{"formula": "WMoSe2Te2", "sg": "P3m1", "xc": "r2SCAN+rVV10", "average volume per atom [Å3/atom]": 23.0}
{"formula": "PtNiZn2", "sg": "Pmmm", "xc": "DFT-r2SCAN", "average volume per atom [Å3/atom]": 12.9}
{"formula": "cubic Laves phase SrPd2", "xc": "DFT-r2SCAN", "average volume per atom [Å3/atom]": 20.3, "lab value": "volume 19.77 Å³/atom (diffraction)"}
{"formula": "CaSrSi", "sg": "Pnma", "xc": "DFT-PBE", "average volume per atom [Å3/atom]": 30.8, "lab value": "volume 30.63 Å³/atom (diffraction)"}
{"formula": "CsInCl3", "sg": "Fm-3m", "xc": "DFT-PBE", "average volume per atom [Å3/atom]": 34.9}
{"formula": "B4AsPSb2", "sg": "R3m", "case": "2 + 2 superlattice", "xc": "DFT-PBEsol", "average volume per atom [Å3/atom]": 15.2}
{"formula": "CoNi2Cu", "sg": "P3m1", "xc": "PET-OMat-S (machine-learned potential)", "average volume per atom [Å3/atom]": 11.0}
{"formula": "HfBiZn", "sg": "P4/mmm", "case": "1 + 1 superlattice", "xc": "DFT-PBEsol", "average volume per atom [Å3/atom]": 22.0}
{"formula": "SnGeSi4", "sg": "I-4m2", "case": "1 + 1 superlattice", "xc": "DFT-PBE", "average volume per atom [Å3/atom]": 23.3}
{"formula": "ordered Si0.5Ge0.5", "sg": "I-4m2", "case": "3 + 3 superlattice", "xc": "Tersoff (force field)", "average volume per atom [Å3/atom]": 21.3}
{"formula": "ordered Sn0.5Ge0.5Te", "sg": "R3m", "case": "1 + 1 superlattice", "xc": "PET-OMat-S (machine-learned potential)", "average volume per atom [Å3/atom]": 30.7}
{"formula": "Cu2OSe", "sg": "C2", "xc": "MACE-MPA-0 (machine-learned potential)", "remark": "doubtful", "average volume per atom [Å3/atom]": 15.4}
{"formula": "PdPtNi2Zn4", "sg": "Pmmm", "case": "1 + 1 superlattice", "xc": "DFT-PBEsol", "average volume per atom [Å3/atom]": 12.7}
{"formula": "In2Al2AsPSb2", "sg": "Pmm2", "case": "2 + 2 superlattice", "xc": "DFT-PBE", "average volume per atom [Å3/atom]": 28.8}
{"formula": "FePdNiPt", "sg": "P4/mmm", "case": "2 + 2 superlattice", "xc": "MACE-MPA-0 (machine-learned potential)", "average volume per atom [Å3/atom]": 13.8}
{"formula": "As2SSeI2", "sg": "Pmn21", "xc": "PBE+D3(BJ)", "average volume per atom [Å3/atom]": 27.2}
{"formula": "TiMoSe2S2", "sg": "P3m1", "case": "4 + 4 superlattice", "xc": "rev-vdW-DF2", "average volume per atom [Å3/atom]": 19.7}
{"formula": "BiTeF", "sg": "P63mc", "xc": "DFT-r2SCAN", "average volume per atom [Å3/atom]": 28.0}
{"formula": "Ga2AlInN2As2", "sg": "P3m1", "case": "2 + 2 superlattice", "xc": "PET-OMat-S (machine-learned potential)", "average volume per atom [Å3/atom]": 18.3}
{"formula": "PbSnSTe", "sg": "R3m", "xc": "DFT-PBE", "average volume per atom [Å3/atom]": 30.0}
{"formula": "orthorhombic SiS2", "sg": "Ibam", "xc": "DFT (LDA)", "average volume per atom [Å3/atom]": 22.5, "lab value": "volume 24.65 Å³/atom (diffraction)"}
{"formula": "CdZnSeS", "sg": "P3m1", "xc": "Stillinger-Weber (force field)", "average volume per atom [Å3/atom]": 23.6}
{"formula": "Cd2SSe", "sg": "C2/m", "xc": "DFT-PBE", "average volume per atom [Å3/atom]": 22.3}
{"formula": "Li4Cu2GeSb", "sg": "P-4m2", "case": "2 + 2 superlattice", "xc": "MACE-MPA-0 (machine-learned potential)", "average volume per atom [Å3/atom]": 14.6}
{"formula": "Cd2ZnHgS2Se2", "sg": "R3m", "case": "1 + 1 superlattice", "xc": "DFT-PBE", "average volume per atom [Å3/atom]": 26.6}
{"formula": "WS2", "sg": "P63/mmc", "xc": "optB88-vdW", "average volume per atom [Å3/atom]": 18.5, "lab value": "volume 17.68 Å³/atom (diffraction)"}
{"formula": "LaYO3", "sg": "P3m1", "case": "1 + 1 superlattice", "xc": "DFT-PBEsol", "average volume per atom [Å3/atom]": 14.6}
{"formula": "Pb3CdTe2Se2", "sg": "P21/m", "case": "2 + 2 superlattice", "xc": "DFT-r2SCAN", "average volume per atom [Å3/atom]": 30.5}
{"formula": "ordered W0.5Mo0.5S2", "sg": "P-6m2", "xc": "r2SCAN+rVV10", "average volume per atom [Å3/atom]": 18.1}
{"formula": "Sn2SeS3", "sg": "C2", "xc": "DFT-PBEsol", "average volume per atom [Å3/atom]": 28.3}
{"formula": "In4AsPSb2", "sg": "P-42m", "case": "1 + 1 superlattice", "xc": "PET-MAD-S 1.6 (machine-learned potential)", "average volume per atom [Å3/atom]": 30.8}
{"formula": "Hf2S2TeSe", "sg": "P3m1", "case": "2 + 2 superlattice", "xc": "PBE+D3(BJ)", "average volume per atom [Å3/atom]": 23.9}